First-principles data

When CdMn$_{3}$Ti$_{2}$O$_{8}$ in Imm2 is calculated with r2SCAN+U, the ΔH$_{f}$ is -2.46 eV/atom. We ran r2SCAN+rVV10 on BaGa$_{2}$GeTe$_{5}$ in Ima2 and found that its ΔH$_{f}$ is -0.71 eV/atom. When KAg$_{3}$Te$_{2}$ in C2/m is calculated with r2SCAN+rVV10, the ΔH$_{f}$ is -0.44 eV/atom. We ran r²SCAN on YSc$_{4}$N$_{5}$ in C2/m and found that its ΔH$_{f}$ is -2.10 eV/atom. We ran r²SCAN on CaHfSe$_{3}$ in Pnma and found that its ΔH$_{f}$ is -1.78 eV/atom. We ran r2SCAN+rVV10 on AuPCl in C2/m (nonmagnetic calculation) and found that its ΔH$_{f}$ is -0.35 eV/atom. When Fe2Co2B in Pm is calculated with r²SCAN, the ΔH$_{f}$ is -0.22 eV/atom. We ran r²SCAN on Ca$_{3}$Ru in Cmmm and found that its ΔH$_{f}$ is 0.13 eV/atom. When Sr$_{4}$ScO$_{5}$ in P$\bar{1}$ is calculated with r²SCAN, the ΔH$_{f}$ is -2.94 eV/atom. When Ti$_{2}$Pt$_{3}$Ag in Pmma is calculated with r²SCAN, the ΔH$_{f}$ is -0.76 eV/atom. We ran r²SCAN on YCoHfN$_{3}$ in Pnma and found that its ΔH$_{f}$ is -1.33 eV/atom. We ran r²SCAN on LiBiO2 in P4/nmm and found that its ΔH$_{f}$ is -1.33 eV/atom. When BaNi$_{2}$Fe$_{8}$O$_{13}$(TeO$_{3}$)$_{2}$ in R3 is calculated with r2SCAN+U+rVV10, the ΔH$_{f}$ is -1.64 eV/atom. When TaW$_{2}$Ge in P4$_{2}$/mmc is calculated with r²SCAN, the ΔH$_{f}$ is -0.02 eV/atom. When TiMoAl$_{2}$ in Immm is calculated with r²SCAN, the ΔH$_{f}$ is -0.38 eV/atom. When thiospinel CuNi$_{2}$S$_{4}$ is calculated with r²SCAN, the ΔH$_{f}$ is -0.43 eV/atom. We ran r2SCAN+rVV10 on Rb$_{2}$PdCr$_{2}$Te$_{4}$ in Fddd and found that its ΔH$_{f}$ is -0.65 eV/atom. We ran r²SCAN on AuGaZrO$_{4}$ in P31m and found that its ΔH$_{f}$ is -2.26 eV/atom. When CaAl$_{4}$As$_{4}$S in R$\bar{3}$m is calculated with r²SCAN, the ΔH$_{f}$ is -0.69 eV/atom. We ran r²SCAN on MnScO$_{3}$ in Cc and found that its ΔH$_{f}$ is -2.92 eV/atom. When P$_{12}$O$_{25}$ in Pmn2$_{1}$ is calculated with r2SCAN+rVV10, the ΔH$_{f}$ is -2.04 eV/atom. When ZnH$_{2}$ in I$\bar{4}$2d is calculated with r²SCAN, the ΔH$_{f}$ is 0.07 eV/atom. We ran r²SCAN on Ba2IrO5 in Pnma and found that its ΔH$_{f}$ is -2.07 eV/atom. We ran r2SCAN+rVV10 on Co2GeTe5 in P21/c and found that its ΔH$_{f}$ is 0.03 eV/atom. We ran GGA-PBEsol on MoTc$_{2}$B$_{2}$ in C2/m and found that its ΔH$_{f}$ is -0.41 eV/atom. We ran r2SCAN+U on CaMnO$_{3}$ in Pnma and found that its ΔH$_{f}$ is -2.54 eV/atom. Measurements on CaMnO3 (Pnma) find a formation enthalpy of -1238 kJ/mol (powder). We ran r²SCAN on Ta$_{2}$Nb$_{2}$C$_{3}$ in C2/m and found that its ΔH$_{f}$ is -0.69 eV/atom. We ran r²SCAN on Ba3MnIr3O14 in Cm and found that its ΔH$_{f}$ is -1.43 eV/atom. We ran r2SCAN+rVV10 on Cs$_{10}$MoAs$_{14}$O$_{3}$SI$_{2}$ in P1 (nonmagnetic calculation) and found that its ΔH$_{f}$ is -0.99 eV/atom. When Sr3SnO4 in Cm is calculated with r²SCAN, the ΔH$_{f}$ is -2.57 eV/atom. When Ca$_{3}$TiOS$_{4}$ in P$\bar{1}$ is calculated with r²SCAN, the ΔH$_{f}$ is -2.38 eV/atom. When CsCu6F18 in P2/m is calculated with r2SCAN+U, the ΔH$_{f}$ is -1.74 eV/atom.